Simulation summary

crystal  symmetry  system  functional  theoretical band gap [eV]  experiment
Pd4AuCu  -  (110) film, about 12 Å thick, with Li for the outermost Au  HSE06  0.0  -
Ag3 Ba1 Sn1 (100) surface  I4mm, No. 107  9.9 Å thick film  r²SCAN  0.0  -
CuAlSeTe  I212121  -  RS-DDH  1.7  -
Al2 Mo1 N4 W1 (11-20) surface  P3m1, No. 156  6.0 Å thick film  HSE06  1.1  -
Al5 Fe4 Ni1 (110) surface  P4/mmm, No. 123  8.1 Å thick film  PBEsol  0.0  -
Ca1 Rb2 Se4 Zn2  C2/m, No. 12  -  HSE06  2.8  -
Al1 In2 (001) surface  C2/c, No. 15  8.9 Å thick film  PBEsol+D3(BJ)  0.0  -
BaIr2Sn2  I4/mmm  (100) surface, 6.7 Å film  optB88-vdW  0.0  -
Au3 Ca4 Rh1 (10-10) surface  R-3m, No. 166  7.2 Å thick film  r²SCAN  0.0  -
Au2 Ca3 P2 Sr1  Cm, No. 8  -  evGW0@r2SCAN  1.0  -
Ba1 Ga1 Pt1  P2$_{1}$3, No. 198  -  HISS  0.0  -
ScZrRuGa  P4mm  (110) surface, 11.5 Å film  rev-vdW-DF2  0.0  -
HgSe (mercury selenide)  Pnma, No. 62  -  mBJ  1.6  HgSe (F-43m): band gap = 0.0 eV (zero-gap material)
IrAlF6  R-3  (10-10) surface, 4.3 Å film  HSE06  2.9  -
Y3Rh2NiIn3  P-62m  (10-10) surface, 19.3 Å film  HSE06  0.0  -
Ru2 W1 Zn1 (110) surface  Fm-3m, No. 225  4.3 Å thick film  HSE06  0.0  -
Ga1 Ti1 Zn1  -  film, in (11-20) orientation,, thickness ≈ 8 Å, In substituted for the outermost Ga  HSE06  0.0  -
TiS$_{3}$ (titanium trisulfide)  Cmcm, No. 63  -  HSE06+D3  1.0  TiS3 (P21/m): optical gap = 1.07 eV (at an unstated temperature, from the photocurrent's spectrum, on interconnected ribbons)
ScCuO2  -  (11-20) film, about 10 Å thick, with In for the outermost Sc  HSEsol  2.0  -
B2 F8 Mg1  C2/m, No. 12  -  PBEsol+D3(BJ)  8.3  -
C3 Ti2 Zr1 (110) surface  I4/mmm, No. 139  6.7 Å thick film  HISS  0.0  -
Ba1 Mg2 Si2  I4/mmm, No. 139  -  HSEsol  0.0  -
Al1 W1 (111) surface  Fd-3m, No. 227  10.8 Å thick film  HSE06  0.0  -
Ag2 Au3 Ba3 (110) surface  Cmcm, No. 63  8.8 Å thick film  r2SCAN+D3(BJ)-ATM  0.0  -
Rh2 Sc1 Si2  I4/mmm, No. 139  -  PBEsol+DMFT  0.0  -
Ir2In3  P-3m1  (0001) surface, 11.0 Å film  r²SCAN  0.0  -
SnO$_{2}$ (tin dioxide)  P-3m1, No. 164  -  r²SCAN  2.5  SnO2 (rutile, P42/mnm): band gap = 3.7 eV
RhPtPd4  C2/m  (001) surface, 4.2 Å film  HSE06  0.0  -
Cu1 H2 Rb1  Fd-3m, No. 227  -  DD-r2SCANH  3.9  -
Cd2 Mg1 S1 Se2 (100) surface  Imm2, No. 44  12.6 Å thick film  LAK  2.5  -
Al2 Ni1 Y1  Cmcm, No. 63  -  HSE06  0.0  -
Pb8 Te1  -  film, in (001) orientation,, ≈10-Å-thick layer  HSE06  0.0  -